DFT results

SbO2 in P42/mnm; MACE-MPA-0 (machine-learned potential); average volume per atom 13.9 Å^3/atom [experiment: SbO2 (Pna21): volume = 12.83 Å³/atom (diffraction)]
K2ClBr in R-3m; DFT (PBEsol); average volume per atom 32.8 Å^3/atom
hexagonal SiC (carborundum) in P6̄m2, hexagonal; DFT (r2SCAN); average volume per atom 9.0 Å^3/atom [experiment: SiC (R3m): volume = 10.33 Å³/atom (diffraction)]
trigonal PbCdSe₂ in P3m1, trigonal; MACE-MPA-0 (machine-learned potential); average volume per atom 35.0 Å^3/atom